Computed values

HSEsol predicts that a (010)-oriented In2GaAsP2 surface (Cc, No. 9) (slab thickness = 12.3 Å) has a theoretical energy gap of 1.7 eV.

optB88-vdW gives a two-dimensional crystal of Ga3P3H2 (R3m, No. 160) (1-layer) a theoretical energy gap of 1.3 eV.

PBE predicts that WMoO6 (Pmc21, No. 26) has a theoretical energy gap of 1.3 eV.

vdW-DF-cx predicts that the (110) surface plane of cobalt mononitride (CoN) (F-43m, No. 216) (slab thickness = 4.5 Å) has a theoretical energy gap of 0.0 eV.

HSE06@PBE gives Ga3Te2Se (Cm, No. 8) a theoretical energy gap of 1.2 eV. As measured, Ga3Te2Se (alloy, C2/m) has a band gap of 1.78 eV (nanostructure, room-temperature photoluminescence).

B3LYP gives Si3GeN4O2 (P1) a theoretical energy gap of 6.2 eV.

HSEsol gives SnGeSeTe (Pm, No. 6) a theoretical energy gap of 0.8 eV.

PBEsol predicts that a (010)-oriented oP10-iron tetraboride surface (slab thickness = 13.2 Å) has a theoretical energy gap of 0.0 eV. As measured, bulk FeB4 (Pnnm) has a band gap of 0 eV (a metal, no gap).